First-principles data

TiMoN2 (P3m1), +2.4% biaxial strain in the (0001) plane
functional: PBE
strain along the (0001) plane normal: -1.433 %

Cs2Al2SO3 (R-3m)
functional: PBE0@PBE
calculated Eg^dir: 5.483 eV

HfTi₃AlN₃ (P-6m2, hexagonal), +1% axial strain in the [11-20] direction
functional: rSCAN
calculated electronic band gap: 0.00 eV

cubic perovskite potassium manganese fluoride (Pm-3m, cubic), FM state
functional: PBEsol
net spin moment: 1.00 μB per atom

Pb₃SO₆ (Cmcm, orthorhombic)
functional: HSE06@PBE
calculated electronic band gap: 3.85 eV

TaW₂Mo (Pmmm, orthorhombic)
functional: LDA
near-Fermi-level density of states (DOS, window half-width ≈ 0.2 eV): 0.408 states/eV per atom
mean magnitude of the group velocity on the Fermi surface: 7.849 10⁵ m/s

TaW₂N₃ (P-6m2, hexagonal), -1% axial strain in the [0001] direction
functional: PBEsol
length of lattice vector a: 2.885 Å
c-axis length: 17.04 Å
density: 15.96 g/cm^3
mean nearest-neighbour distance: 2.178 Å
minimum distance from N to its nearest neighbors: 2.154 Å
longest N bond length in the first coordination shell: 2.215 Å

FeCoB₂ (Imma, orthorhombic)
functional: PBEsol
net spin moment: 0.32 μB per atom

GaSc₅N₆ (Amm2, orthorhombic)
functional: PBEsol
hole eff. mass (directional harmonic avg.): 0.363 m₀

SrPbS₃ (R3m, rhombohedral)
functional: PBEsol
ΔHf: -0.81 eV atom⁻¹

WNiP₂ (P-3m1, trigonal)
functional: PBEsol
density: 9.578 g/cm^3
mean nearest-neighbour distance: 2.318 Å
length of lattice vector a: 3.314 Å
c-axis length: 5.551 Å
average nearest-neighbor distance at the 6-coordinate W site: 2.467 Å

ZnNi2O4 (I41/a)
functional: PBE+U
largest atomic spin magnetic moment: 1.270 Bohr magnetons

CuPt-ordered In₀.₅Ga₀.₅As (R3m, rhombohedral)
functional: RPBE
average volume per atom: 27.5 Å^3/atom

FePdB₂ (Amm2, orthorhombic)
functional: PBE
near-Fermi-level density of states (DOS, window half-width ≈ 0.2 eV): 0.391 states/eV per atom
mean magnitude of the group velocity on the Fermi surface: 3.629 10⁵ m/s
spin polarization P close to the Fermi level: -15.65 %
largest atomic spin magnetic moment: 1.531 Bohr magnetons

In4PN3 (P-43m)
functional: GFN1-xTB (tight binding)
Hill shear modulus: 24.38 GPa
Hill-averaged Young's modulus: 65.77 GPa
C11: 100.2 GPa
C12: 58.74 GPa
C44: 27.15 GPa
Hill-averaged Poisson ratio: 0.349

In₃Ga₃As₅Sb (Cm, monoclinic)
functional: PET-MAD-S 1.6 (machine-learned potential)
lowest ω_opt(Γ) (< 0 if imaginary): 40.97 1/cm

RhPtAl2 (P4/mmm), -0.75% biaxial strain in the (001) plane
functional: PBEsol
length of lattice vector a: 3.066 Å
c-axis length: 5.790 Å
density: 10.73 g/cm^3
mean nearest-neighbour distance: 2.597 Å
minimum distance from Pt to its nearest neighbors: 2.629 Å
longest Pt bond length in the first coordination shell: 3.066 Å

ordered In₀.₇₅Ga₀.₂₅P (P-4m2, tetragonal), +0.8% (001) biaxial strain
functional: PBE
calculated electronic band gap: 0.54 eV
observed: In0.75Ga0.25P (P63mc): band gap 1.6 eV (nanostructure, 10 K, photoluminescence assigned to band-to-band emission)

YGa2AlN4 (Pm), +1.6% biaxial strain in the (001) plane
functional: PBEsol
E(ε) − E(0): 4.657 meV atom⁻¹
mean in-plane stress σ∥ (positive = tensile): 3.947 GPa

FeB-type LaCu
functional: r²SCAN
ΔHf: -0.17 eV atom⁻¹

ScGa₃O₆ (R3, rhombohedral)
functional: MACE-MPA-0+D3(BJ) (machine-learned potential)
ΔHf: -2.47 eV atom⁻¹

Sc₂LuAlO₆ (R3, rhombohedral)
functional: PBE
calculated Eg^dir: 4.441 eV

Y5LuTa2O14 (C2/m), on the lattice of LaY5Ta2O14
functional: PBEsol
hole eff. mass (directional harmonic avg.): 2.123 m₀

rubidium ferrite (Pna2₁, orthorhombic)
functional: r²SCAN
largest atomic spin magnetic moment: 3.820 Bohr magnetons
observed: RbFeO2 (Pbca): ordered moment 3.925 μB (for Fe, neutron powder diffraction)

PdHg2Zn (Pmm2), -3% biaxial strain in the (001) plane
functional: PET-OMat-S (machine-learned potential)
average volume per atom: 18.7 Å^3/atom

cubic cesium germanium iodide
functional: r²SCAN
CBM effective mass: 0.09 m₀

Tl2ZnCl4 (P21)
functional: PBE
average volume per atom: 32.0 Å^3/atom

rhodochrosite (manganese carbonate) (R-3c, rhombohedral)
functional: MS2
net spin moment: 0.00 μB per atom

ordered MoS₁.₅Se₀.₅ (P2₁/m, monoclinic)
functional: LDA
calculated electronic band gap: 0.63 eV
observed: MoS1.5Se0.5 (alloy, P63/mmc): optical gap 1.79 eV (1 layer, photoluminescence)

NbTiC₂ (P4/mmm, tetragonal)
functional: PET-MAD-S 1.6 (machine-learned potential)
average volume per atom: 10.8 Å^3/atom

AgCrP2Se6, sheet, +3.6% uniaxial strain in its plane, at right angles to a shortest lattice vector, other dimensions held
functional: HSE06
calculated electronic band gap: 1.77 eV

ordered Sc₀.₇₅Ga₀.₂₅N (Pmmm, orthorhombic), cell parameters taken from Sc₃InN₄
functional: PET-MAD-S 1.6 (machine-learned potential)
Hill shear modulus: 112.1 GPa
Hill-averaged Young's modulus: 270.4 GPa
Hill-averaged Poisson ratio: 0.206
longitudinal acoustic velocity (polycrystalline average): 8.071 km s⁻¹
S-wave velocity of the polycrystalline material: 4.910 km s⁻¹
elastic Debye temperature θD: 712.6 K